First-principles data

At the r²SCAN-L level, HfV₂C₂ [Immm] shows an electronic density of states near the Fermi level (within about 0.2 eV) of 0.357 states/eV per atom.
At the PET-MAD-S 1.6 (machine-learned potential) level, RbNaPo [P4/nmm] shows a lowest optical phonon frequency at Γ (imaginary shown as negative) of 42.16 cm-1.
According to HSE06+BSE, SnBi₂ZrO₆ [R3] (applied [0001]–[1-100] shear of +4.5%) has a n at 589 nm including e–h interaction of 2.859.
At the DFT-PBEsol level, lithium aluminum telluride [I-42d] (in the unit cell of LiGaTe₂) shows a static dielectric constant ε0 of 8.3.
At the PET-MAD-S 1.6 (machine-learned potential) level, Cd₄SSe₂Te [P4/mmm] shows an average volume per atom of 23.7 Å³ per atom.
According to PET-OMat-S (machine-learned potential), CoNi₅Si₆ [Pmm2] has a lowest optical phonon frequency at Γ (imaginary shown as negative) of 96.17 cm-1.
At the DFT-PBEsol level, AuAlGeSe₄ [I-4] (in the unit cell of AuAlSiSe₄) shows a bulk modulus B0 of 47 GPa.
At the PET-OMat-S (machine-learned potential) level, Pt₃Ni₅ [I-4m2] (remark: without LO-TO splitting) shows a top zone-centre optical mode of 246 cm-1.
At the PET-MAD-S 1.6 (machine-learned potential) level, FrRbK₂Cl₄ [P2/m] shows an average volume per atom of 36.2 Å³ per atom.
According to MACE-MPA-0 (machine-learned potential), SrCu₂SiS₄ [I-42m] (remark: doubtful: it relaxed to a cell whose proportions differ from the given one's by over 8%) has an isotropic shear modulus μ (Hill approximation) of 14.65 GPa, an E_VRH of 40.29 GPa, a νH of 0.375, a longitudinal sound speed in the polycrystalline material of 4.424 km/s, a transverse sound velocity vt of the polycrystalline aggregate of 1.979 km/s and a Debye characteristic temperature from elastic data of 242.5 K.
According to vdW-DF-cx, MgNi₂Al [Fm-3m] has an average volume per atom of 12.6 Å³ per atom.
At the HSE06+D3(BJ) level, MnFeSe₂ [P-4m2] shows a theoretical VBM–CBM gap of 0.00 eV.
At the PET-OMAD-S (machine-learned potential) level, VMo₃B₄ [Cmc2₁] (ordered Cmc21 structure with 40% unlike-atom pairs) shows an energy per atom referenced to the Pm atomic arrangement of 0.860 meV atom⁻¹.
According to DFT-HSE06, Hf2ZrVN4 [Pmmm] (at 3 GPa) has a net magnetic moment μ of 0.25 Bohr magnetons per atom.
According to DFT-PBEsol, CeYLi₄In₂ [P4/mmm] has an average volume per atom of 20.0 Å³ per atom.
According to DD-r²SCANH, C₁₄H₄Se₁₂ [P2₁] (in the unit cell of C₁₄H₄S₁₂) has a theoretical minimum direct energy gap of 2.141 eV.
According to BEEF-vdW, HfCoGa₅ [P4/mmm] has a formation energy per atom of -0.32 eV per atom.
According to PET-OMat-S (machine-learned potential), VAu₅As [P4/mmm] (remark: not the ground state) has an isotropic shear modulus μ (Hill approximation) of 21.67 GPa, an E_VRH of 60.96 GPa, a single-crystal elastic constant C11 of 134.5 GPa, a single-crystal elastic constant C12 of 95.05 GPa, a single-crystal elastic constant C13 of 96.96 GPa and a single-crystal elastic constant C33 of 132.7 GPa.
According to DFT (LDA), CaTeSe₂ [P4mm] has a formation energy per atom of -0.86 eV per atom.
At the revM06 level, C₁₄H₁₂F₄I₂N₂ [P2₁/c] shows a theoretical minimum direct energy gap of 6.186 eV.
According to DFT-HSE06, YLuZn₂P₂O₂ [P2/m] has a theoretical VBM–CBM gap of 1.86 eV.
At the DFT-PBEsol level, Hf3InC [Cmcm] shows a formation energy per atom of -0.59 eV per atom.
According to HSE06+D3(BJ), C₂H₇N₃O₂ [P-1] (at p = 1 GPa) has an average volume per atom of 7.5 Å³ per atom. Experiment gives C2H7N3O2 (P-1) at ambient pressure a volume of 7.98 Å³/atom (293 K, diffraction).
According to PET-OMat-S (machine-learned potential), Sc₅As₄S [I4/mmm] has a formation energy per atom of -1.48 eV per atom.